r²SCAN run on intermetallic LaAgSn (F-43m, No. 216) finished: volume = 28.3 Å³/atom
PBEsol run on magnesium lead mercury telluride (MgPb2HgTe4) (P2/m, No. 10) finished: volume = 29.9 Å³/atom
PET-OMAD-S (machine-learned potential) run on cadmium oxide (CdO) (Pm-3n, No. 223) finished: volume = 19.9 Å³/atom; vs experimental value: CdO (Fm-3m): volume = 12.95 Å³/atom (diffraction)
PBEsol+D3(BJ) run on Li4SO3H4 (Pm, No. 6) finished: volume = 9.0 Å³/atom
HSE06 run on cubic TaC, -1.6% biaxial strain parallel to (110) finished: volume = 10.8 Å³/atom; vs experimental value: unstrained TaC (Fm-3m): volume = 11.04 Å³/atom (diffraction)
HSE12s run on MgBeSn2As4 (I-4) finished: volume = 24.7 Å³/atom
GFN1-xTB (tight binding) run on GeSi5 (Imm2, No. 44), 2 GPa finished: volume = 21.9 Å³/atom
PET-OMat-S (machine-learned potential) run on intermetallic Zr2TaRh9 (P-3m1, No. 164) finished: volume = 15.2 Å³/atom